Calculated properties

PET-OMat-S+D3(BJ) (machine-learned potential) gives C$_2$H$_{12}$F$_6$N$_6$Ti (space group C2/m) (at p = 8 GPa) (remark: without LO-TO splitting) a highest optical phonon frequency at Γ of 3611 cm^-1.
PET-OMat-S (machine-learned potential) predicts that Sn3ZnS4 (space group Pm-3m) (remark: without LO-TO splitting) has a highest optical phonon frequency at Γ of 126 cm^-1.
hybrid DFT (HSE06) gives La$_4$Al$_3$In (space group C2/m) (remark: without LO-TO splitting) a highest optical phonon frequency at Γ of 291 cm^-1.
SevenNet-0 (machine-learned potential) gives Mn$_5$Ta (space group P$\bar{6}$2m) (remark: without LO-TO splitting) a highest optical phonon frequency at Γ of 317 cm^-1.
MACE-MPA-0 (machine-learned potential) gives CaMg$_6$La (space group P$\bar{6}$m2) (remark: without LO-TO splitting) a highest optical phonon frequency at Γ of 213 cm^-1.
DFT (r2SCAN) predicts that LaMnTiSi$_2$ (space group I$\bar{4}$m2) (remark: doubtful; without LO-TO splitting) has a highest optical phonon frequency at Γ of 343 cm^-1.
PET-OMat-S (machine-learned potential) predicts that Hf$_3$TaC$_2$N$_2$ (space group R$\bar{3}$m) (remark: without LO-TO splitting) has a highest optical phonon frequency at Γ of 647 cm^-1.
DFT (r2SCAN) predicts that YPt$_2$Ge$_2$ (space group P4/nmm) (at p = 9 GPa) (remark: without LO-TO splitting) has a highest optical phonon frequency at Γ of 287 cm^-1.
rVV10 predicts that CH$_3$SiNO (space group Pnma) (at p = 6 GPa) (remark: without LO-TO splitting) has a highest optical phonon frequency at Γ of 2311 cm^-1.
PET-MAD-S 1.6+D3(BJ) (machine-learned potential) predicts that C$_{23}$H$_{25}$NO$_4$ (space group P$\bar{1}$) (at p = 2 GPa) (remark: without LO-TO splitting) has a highest optical phonon frequency at Γ of 3243 cm^-1.
DFT (PBEsol) gives PuRh$_3$ (space group Pm$\bar{3}$m) ((111) plane strained biaxially by +1.2%) (remark: without LO-TO splitting) a highest optical phonon frequency at Γ of 179 cm^-1.
rVV10 gives C$_{10}$H$_2$F$_4$O$_2$S (space group P$\bar{1}$) (at p = 2 GPa) (remark: without LO-TO splitting) a highest optical phonon frequency at Γ of 3225 cm^-1.
DFT (r2SCAN) predicts that B2 WMo ((001) plane strained biaxially by -1%) (remark: without LO-TO splitting) has a highest optical phonon frequency at Γ of 194 cm^-1.
DFT (r2SCAN) predicts that La$_2$FeIr$_4$Pb$_3$ (space group P$\bar{4}$m2) (remark: without LO-TO splitting) has a highest optical phonon frequency at Γ of 184 cm^-1.
SevenNet-l3i5 (machine-learned potential) predicts that InGaMgS$_4$ (space group R3m) (remark: without LO-TO splitting) has a highest optical phonon frequency at Γ of 368 cm^-1.
DFT (PBEsol) gives NaScW$_2$O$_8$ (space group P$\bar{3}$m1) (remark: without LO-TO splitting) a highest optical phonon frequency at Γ of 997 cm^-1.
PET-OMat-S (machine-learned potential) gives ZrTiV3Fe (space group R3m) (remark: without LO-TO splitting) a highest optical phonon frequency at Γ of 350 cm^-1.
HSE06+D3 predicts that CS2 (space group P42/mnm) (+2.25% biaxial strain in the (001) plane, other dimensions held) (remark: without LO-TO splitting) has a highest optical phonon frequency at Γ of 1554 cm^-1. When unstrained CS2 (Cmce) is measured, the highest zone-centre phonon is 1530 cm⁻¹ (ATR infrared).
SevenNet-l3i5 (machine-learned potential) gives Ba$_3$In$_4$O$_9$ (space group R32) (remark: without LO-TO splitting) a highest optical phonon frequency at Γ of 623 cm^-1.
DFT (PBEsol) predicts that AuCu$_2$Li (space group I$\bar{4}$m2) (remark: without LO-TO splitting) has a highest optical phonon frequency at Γ of 416 cm^-1.
PET-OMat-S (machine-learned potential) gives PtPd$_2$Ni$_6$ (space group C2/m) (remark: without LO-TO splitting) a highest optical phonon frequency at Γ of 250 cm^-1.
DFT (PBEsol) gives NaIn$_3$ (space group Pm$\bar{3}$m) (remark: without LO-TO splitting) a highest optical phonon frequency at Γ of 176 cm^-1.
MACE-MPA-0 (machine-learned potential) gives Pb$_5$Hg$_2$Se$_2$Te$_5$ (space group R3m) (remark: without LO-TO splitting) a highest optical phonon frequency at Γ of 150 cm^-1.
MACE-MPA-0 (machine-learned potential) gives Ti2Cu3 (space group Cmcm) (remark: without LO-TO splitting) a highest optical phonon frequency at Γ of 235 cm^-1.
DFT (r2SCAN) gives Ca2SnN2 (space group C2/m) (remark: without LO-TO splitting) a highest optical phonon frequency at Γ of 532 cm^-1.
PET-MAD-S 1.6 (machine-learned potential) gives Y2ScAlN4 (space group Pmmm) (remark: without LO-TO splitting) a highest optical phonon frequency at Γ of 668 cm^-1.
DFT (PBEsol) gives Pb$_2$ZrO$_6$ (space group P$\bar{3}$m1) (remark: without LO-TO splitting) a highest optical phonon frequency at Γ of 509 cm^-1.
MACE-MPA-0 (machine-learned potential) gives V3NiGe2Si2 (space group Pmm2) (remark: without LO-TO splitting) a highest optical phonon frequency at Γ of 315 cm^-1.
SevenNet-l3i5 (machine-learned potential) gives TaPt$_7$ (space group C2/m) (remark: without LO-TO splitting) a highest optical phonon frequency at Γ of 160 cm^-1.
PET-OMat-S (machine-learned potential) predicts that WCo$_7$ (space group I4/mmm) (remark: without LO-TO splitting) has a highest optical phonon frequency at Γ of 239 cm^-1.
PET-OMat-S (machine-learned potential) predicts that Ga$_2$Sb$_2$Te$_5$Se (space group P1) (remark: without LO-TO splitting) has a highest optical phonon frequency at Γ of 230 cm^-1.
PET-MAD-S 1.6 (machine-learned potential) gives VNbCN (space group C2/m) (remark: without LO-TO splitting) a highest optical phonon frequency at Γ of 637 cm^-1.